{"compound": "Ca4AuZn", "space_group": "P4/mmm", "system": "(110) surface, 10.3 Å film", "method": "PBEsol", "remark": "doubtful", "DOS near EF (about ±0.2 eV) [states/eV per atom]": 0.992}
{"compound": "ordered Cd₀.₇₅Hg₀.₂₅Te", "space_group": "P3m1", "system": "neutral missing Cd atom (site 3 of 3), 32-site supercell, all Δμ = 0 relative to the elemental phases", "method": "MACE-MPA-0 (machine-learned potential)", "formation enthalpy [eV]": 1.58}
{"compound": "In₂IrZn", "space_group": "P6₃/mmc", "method": "MACE-MPA-0 (machine-learned potential)", "E_f [eV per atom]": -0.12}
{"compound": "alpha-rhombohedral B", "system": "substitutional Ge impurity (6-fold site), 1 of 48 replaced", "method": "r2SCAN", "energy of substitution [eV]": 4.65}
{"compound": "SSe₅Sn₂Zr", "space_group": "Cm", "method": "rVV10", "compression modulus [GPa]": 32}
{"compound": "BCNa", "space_group": "P-6m2", "system": "Ge replacing B, 1 of 12 replaced", "method": "AM05", "remark": "doubtful", "total magnetic moment per cell [Bohr magnetons]": 0.095, "max. atomic spin moment ms [Bohr magnetons]": 0.002}
{"compound": "Sr5As3", "space_group": "P63/mcm", "method": "r²SCAN+D3(BJ)-ATM", "DOS near EF (about ±0.4 eV) [states/eV per atom]": 0.248}
{"compound": "AlB₂N₃", "space_group": "P6₃/mcm", "system": "atomically thin sheet, 5-layer stack", "method": "rVV10", "calculated smallest direct gap [eV]": 3.059}
{"compound": "Co₂Ge₂U", "space_group": "I4/mmm", "method": "PBEsol", "remark": "doubtful", "unit-cell parameter a [angstrom]": 3.967, "unit cell dimension c [angstrom]": 9.613, "measured": "a = 4.008, c = 9.842 Å (diffraction)"}
{"compound": "Au₄MnY", "system": "(110) slab, thickness: approx. 8 Å", "method": "PBEsol", "unit-cell parameter a [angstrom]": 4.983, "lattice parameter b [angstrom]": 8.790, "average nearest-neighbor distance ⟨dNN⟩ [angstrom]": 2.796, "z_max − z_min of the atomic positions [angstrom]": 5.381}
{"compound": "Al₄CoCu₂", "space_group": "Cm", "method": "PBEsol+SOC", "calculated VBM–CBM gap [eV]": 0.00}
{"compound": "Co₂Ge₂Ni", "space_group": "Pmma", "system": "Au replacing Co (10-fold site), 1 of 12 replaced", "method": "r2SCAN", "remark": "doubtful", "total magnetic moment per cell [Bohr magnetons]": 4.829}
{"compound": "Bi2Te3-type In₂Te₃", "system": "Sc replacing In, 1 of 14 replaced", "method": "r²SCAN+rVV10", "energy of substitution [eV]": -2.30}
{"compound": "GaLa₂Te", "space_group": "R-3m", "method": "r2SCAN", "calculated VBM–CBM gap [eV]": 0.00}
{"compound": "Ga₂SSi", "space_group": "I-42d", "system": "(110) surface plane, film thickness 9.8 Å", "method": "r²SCAN+D3(BJ)-ATM", "valence band maximum below the vacuum level [eV]": 5.35}
{"compound": "MoP", "space_group": "P3m1", "system": "Au substituting for Mo, 1 in 18", "method": "r2SCAN", "remark": "doubtful", "energy of substitution [eV]": 3.66}
{"compound": "Pb2SeTe", "space_group": "R3m", "system": "As substituting for Se, 1 in 7", "method": "SCAN", "remark": "doubtful: it includes the strain energy of another functional's geometry", "energy of substitution [eV]": 1.69}
{"compound": "AlGaLaZn₂", "system": "(100) slab, ~10 Å slab cut parallel to the {100} planes of the tetragonal parent structure", "method": "BEEF-vdW", "WF [eV]": 4.04}
{"compound": "MnNi₃Rh₃Ta", "space_group": "Amm2", "method": "BEEF-vdW", "DOS near EF (about ±0.4 eV) [states/eV per atom]": 0.994, "electron spin polarization in an energy window around EF [%]": 3.40, "max. atomic spin moment ms [Bohr magnetons]": 3.507, "enthalpy of mixing ΔH_mix from the P4/mmm end members TaMnRh₆ and TaMnNi₆ [meV atom⁻¹]": 1.232}
{"compound": "CrGaSe3", "space_group": "P-1", "system": "Al substituting for Ga, 1 in 6", "method": "r²SCAN+rVV10", "total magnetic moment per cell [Bohr magnetons]": 18, "max. atomic spin moment ms [Bohr magnetons]": 3.048}
{"compound": "I₂Mg₂Se", "space_group": "P-3m1", "method": "PET-OMAD-S+D3(BJ) (machine-learned potential)", "compression modulus [GPa]": 36}
{"compound": "AlCNb₃", "space_group": "Cmcm", "system": "neutral missing C atom, supercell size: 30 atoms", "method": "r2SCAN", "average outward displacement of the defect's nearest neighbors [angstrom]": 0.000, "displacement d_max of the most displaced host atom [angstrom]": 0.207}
{"compound": "Be₃Nb", "space_group": "R-3m", "system": "Hf replacing Nb (16-fold site), 1 of 12 replaced", "method": "HSE06", "remark": "doubtful: the average over energy may be far from the value at the Fermi level itself, and can even change the other way", "DOS near EF (about ±0.4 eV) [states/eV per atom]": 0.216}
{"compound": "CdHg₂S₃", "space_group": "I-4m2", "method": "GW (G0W0 from r²SCAN)", "calculated smallest direct gap [eV]": 0.640}
{"compound": "V3WAl2C2", "space_group": "P3m1", "system": "neutral V-on-Al antisite (next to 6 Al, 3 V and 3 W), 32-atom cell", "method": "PBEsol", "DOS near EF (about ±0.4 eV) [states/eV per atom]": 0.576}
{"compound": "AgMnO4", "space_group": "P21/c", "system": "(010) surface, 4.2 Å film", "method": "r2SCAN", "average nearest-neighbor distance ⟨dNN⟩ [angstrom]": 1.713, "height difference between the highest and lowest nuclei in the film [angstrom]": 3.341, "smallest interatomic separation [angstrom]": 1.599}
{"compound": "CsRb3Te2Cl8Br4", "space_group": "P-4m2", "method": "HSE06", "volume [Å³/atom]": 34.4}
{"compound": "AsC₂GeZr₄", "space_group": "P-6m2", "system": "(11-20) surface plane, film thickness 8.4 Å", "method": "PBEsol", "surface energy per unit area [J/m²]": 2.12}
{"compound": "ordered K₀.₂Na₀.₈I", "space_group": "Immm", "system": "neutral missing I atom (site 2 of 3), supercell size: 30 atoms", "method": "SOGGA", "total magnetic moment per cell [Bohr magnetons]": 0.998, "max. atomic spin moment ms [Bohr magnetons]": 0.012}
{"compound": "AuCuGa₂O₄", "space_group": "P-6m2", "system": "(11-20) surface plane, film thickness 7.5 Å", "method": "PBEsol", "surface energy per unit area [J/m²]": 1.10}
{"compound": "orthorhombic AgInSe₂", "system": "(010) surface plane, film thickness 8.5 Å", "method": "PBEsol+D3", "E_vac − E_CBM [eV]": 4.54}
{"compound": "ordered Ba₀.₅Sr₀.₅Te", "space_group": "P4/mmm", "system": "(110) surface plane, film thickness 6.8 Å", "method": "HSE06", "surface energy per unit area [J/m²]": 0.26}